Calculated properties

PbSi₃CGe₃ [Pmm2, No. 25], +2% biaxial strain parallel to (100)
functional: PET-OMAD-S (machine-learned potential)
mean atomic volume: 19.7 Å³ per atom

W₂CoNi [Pmmm, No. 47]
functional: r²SCAN
mean atomic volume: 13.0 Å³ per atom

Hf₃Ru₃As₂P [P6̄, No. 174], +1.5% biaxial strain parallel to (112̄0)
functional: PET-MAD-S 1.6 (machine-learned potential)
mean atomic volume: 16.0 Å³ per atom

DyFeNi4 [P-6m2]
functional: PET-OMat-S (machine-learned potential)
mean atomic volume: 13.7 Å³ per atom

W₃VSi₈ [C2/m, No. 12]
functional: GGA-PBE
mean atomic volume: 13.5 Å³ per atom

YAlO₃ [Imma, No. 74], ε_[100] = -2.25%, uniaxial
functional: GGA-PBEsol
mean atomic volume: 9.9 Å³ per atom
experiment: unstrained YAlO3 (P63/mmc): volume 12.34 Å³/atom (diffraction)

WC-type TaN, -1% biaxial strain parallel to (0001)
functional: GGA-PBEsol
mean atomic volume: 10.5 Å³ per atom
experiment: unstrained TaN (P-6m2): volume 10.78 Å³/atom (diffraction)

CdSnPAs [R3m]
functional: GGA-PBEsol
mean atomic volume: 26.8 Å³ per atom

β-GaSe, +2.4% biaxial strain parallel to (0001)
functional: LDA
mean atomic volume: 24.4 Å³ per atom
experiment: unstrained GaSe (P63/mmc): volume 24.13 Å³/atom (diffraction)

Cs₂Al₂SO₃ [R3̄m, No. 166], -0.75% biaxial strain parallel to (0001)
functional: MACE-MPA-0 (machine-learned potential)
mean atomic volume: 20.7 Å³ per atom

In2AlGaO6 [Cm], +0.75% biaxial strain in the (001) plane
functional: GGA-PBEsol
mean atomic volume: 12.2 Å³ per atom

zinc blende CdTe
functional: r²SCAN
mean atomic volume: 35.3 Å³ per atom
experiment: volume 34.01 Å³/atom (diffraction)